Crystal & Space group & System & Functional & Remark & Result & lab value \\
\hline
CsSrGa$_{4}$H$_{4}$ & P2/m & neutral interstitial C (C$_\text{i}$), supercell of 40 atoms & DFT-PBEsol & - & maximum host-atom displacement Δr$_{max}$ 2.676 Å & - \\
chalcopyrite CuInS$_{2}$ (110) & I$\bar{4}$2d & t$_{film}$ = 3.9 Å & DFT-PBE & doubtful: it includes the strain energy of another functional's geometry & γ$_{surf}$ 0.4 J m-2 & - \\
BaS (11$\bar{2}$0) & P6$_{3}$/mmc & t$_{film}$ = 10.9 Å & DFT-PBE & - & E$_{vac}$ − E$_{CBM}$ 2.2 eV & BaS (cubic, Fm-3m): electron affinity = 0.84 eV (800 K) \\
Na$_{3}$AlGeSe (010) & Ima2 & t$_{film}$ = 20.6 Å & RPBE+D3 & - & VBM depth below vacuum 2.5 eV & - \\
χ-WCo$_{3}$ (0001) & - & t$_{film}$ = 8.2 Å & AM05 & - & WF 4.8 eV & - \\
Bi$_{2}$Se$_{3}$ (001) & Pnma & t$_{film}$ = 11.4 Å & DFT (LDA) & - & VBM depth below vacuum 5.6 eV & - \\
Ge3SSeTe & Cm & (010) surface, 4.0 Å film & hybrid DFT (HSE06) & - & VBM depth below vacuum 5.4 eV & - \\
ordered Sn$_{0.5}$Ge$_{0.5}$ (100) & Fmmm & t$_{film}$ = 8.2 Å & DFT (LDA) & - & theoretical band-gap energy 0.0 eV & - \\
LiCuIn2F8 & C2/m & - & rev-vdW-DF2 & - & bulk modulus B 50 GPa & - \\
TiFeSb & - & (110) film, roughly 8 Å in thickness, outermost Ti sites occupied by Mn & DFT-PBEsol & doubtful & density of states within about 0.2 eV of the Fermi energy 0.840 states/eV per atom; spin polarization near E$_{F}$ -1.57 %; largest local magnetic moment (spin contribution) 3.115 Bohr magnetons & - \\
TiNbSi$_{4}$ (110) & F222 & t$_{film}$ = 6.3 Å & DFT (LDA) & - & WF 4.4 eV & - \\
CrBr3 & R-3 & - & DFT (LDA) & - & largest local magnetic moment (spin contribution) 2.748 Bohr magnetons & ordered moment = 2.83 μB (rhombohedral BiI3 type, for Cr, polarized neutron diffraction) \\